DFT results

formula	symmetry	system	method	remark	result	observed
face-centered cubic lanthanum	-	-	PBEsol	-	average volume per atom 34.2 Å^3/atom	volume 37.30 Å³/atom (diffraction)
hexagonal diamond Si	P63/mmc	-	HSE06@PBE	-	calculated Eg^dir 1.687 eV	Si (phase not stated): smallest direct gap 3.4 eV (4 K)
CuCrF4	Cmmm	(100) surface, 6.8 Å film	SevenNet-l3i5 (machine-learned potential)	-	surface energy 0.58 J/m2	-
CaYAgGe	C2/m, #12	-	rev-vdW-DF2	-	density of states within about 0.2 eV of the Fermi energy 0.620 states/eV per atom	-
Sr-122	I4/mmm, #139	(101) face, 11.1-Å-thick slab	r2SCAN	doubtful: it includes the strain energy of another functional's geometry	surface energy 1.37 J/m2	-
beta-tin nitride	-	(0001) face, 6.9-Å-thick slab	PBE	doubtful: it includes the strain energy of another functional's geometry	surface energy 1.31 J/m2	-
In₂YAlN₄	P3m1, #156	neutral In vacancy (site 2 of 2), (0001) biaxial strain ε = +1.5% (indexed on the ordered crystal's axes), 32 atoms per cell, elemental reference states	LDA	doubtful: it includes the strain energy of another functional's geometry	defect formation enthalpy ΔHf 6.44 eV	-
α-TiCl3	R-3	-	PBE	-	magnetization M 0.25 μB/atom	-
NbSn₂S₄Se₂	Cm, #8	2D sheet, 1 ML	PBE+D3(BJ)	-	mean nearest-neighbour distance 2.530 Å; vertical height h between the lowest and highest atoms 3.253 Å; a-axis lattice constant 3.615 Å; b-axis lattice constant 19.54 Å	-
Cd₂SSe	P4/mmm, #123	(110) face, 11.1-Å-thick slab	r2SCAN+rVV10	-	calculated band gap 0.47 eV	-
Mo₄SSe₇	P3m1, #156	-	LDA	-	calculated largest eigenvalue gap in the neighborhood of the Fermi level 0.595 eV; calculated highest occupied to lowest unoccupied eigenvalue gap 0.595 eV	-
periclase (magnesium oxide)	-	(001) face, 4.2-Å-thick slab	LDA	-	electron affinity 2.09 eV	MgO (Fm-3m): electron affinity 0.85 eV
GeTe	-	sheet	PBE	-	hole effective mass mh* harmonically averaged over directions 0.137 m0	-
AlB2-type titanium diboride	P6/mmm, #191	-	LDA	-	density of states within about 0.2 eV of the Fermi energy 0.125 states/eV per atom	-
Ga3AsSb2	P3m1	neutral As-on-Ga antisite (next to 3 As and 1 Sb), 24-atom cell	PBE	-	density of states within about 0.4 eV of the Fermi energy 0.101 states/eV per atom	-
Sb₄Se₃Te₃	Cm, #8	2D sheet, layer count 2	CHGNet 0.3.0+D3(BJ) (machine-learned potential)	-	cleaving energy 0.39 J/m2	-